Calculated properties

Within PBEsol, W2Pd2AgAu [No. 74] (pressure: 8 GPa) is found to have a density of electronic states g(E) within roughly 0.4 eV on either side of the Fermi level of 0.439 states/eV per atom.
Ag6SnSO8 [No. 141] ((110) biaxial strain, ε = +2%) was studied in GAM, where its energy relative to the unstrained structure equals 1.658 meV/atom and its avg. in-plane stress (+ = tension) equals 0.947 GPa.
Sb2Ga2SSe5 [No. 8] was studied in ωB97X, where its calculated E_g^dir equals 5.487 eV.
Within GFN1-xTB (tight binding), Pb5Mg2Se2Te5 [No. 160] ((0001) biaxial strain, ε = +1%) is found to have a mean atomic volume of 27 Å³ per atom.
BaGeBi2 [No. 63] was studied in r²SCAN, where its density ρ equals 8.051 g/cc, its average nearest-neighbour interatomic distance equals 3.189 Å, its cell parameter a equals 4.692 Å, its cell length b equals 11.96 Å, its lattice constant c equals 9.232 Å and its mean bond length between the Ge site and its 9 nearest neighbours equals 3.292 Å.
V2PtPdGa2 [No. 187] was studied in HSE06 (remark: not the ground state; doubtful), where its density of electronic states g(E) within roughly 0.2 eV on either side of the Fermi level equals 0.557 states/eV per atom.
Within r²SCAN, BaYCuTe3 [Cmcm] is found to have a formation energy of -1.5 eV per atom.
Within r²SCAN+D3(BJ), TiSe2 [P63mc] (-1.6% biaxial strain in the (0001) plane) is found to have an ε_zz (z normal to the (0001) plane) of 0.859 %.
Ti3Ru2Ga3 [No. 189] was studied in HSE06 (remark: doubtful: it includes the strain energy of another functional's geometry), where its formation energy equals -0.6 eV per atom.
Within SevenNet-l3i5 (machine-learned potential), Cd8Pb [No. 139] (remark: without LO-TO splitting) is found to have a highest-frequency Γ mode without LO–TO splitting of 94 cm^-1.
FeAu [No. 166] (antiferromagnetic order between adjacent (0001) planes) was studied in r²SCAN, where its density of electronic states g(E) within roughly 0.4 eV on either side of the Fermi level equals 0.847 states/eV per atom, its largest single-site spin moment (m_max) equals 3.190 μ_B and its relative energy vs. the run started from ferromagnetic order equals 19.10 meV per Fe atom. Experimentally, FeAu (P4/mmm) has an ordered moment of 2.5 μB (film, for Fe).
Within r²SCAN, Ba2NiPtRu2Ge4 [P-4m2] (+1.5% biaxial strain in the (001) plane) (remark: doubtful) is found to have an energy relative to the unstrained structure of 3.934 meV/atom.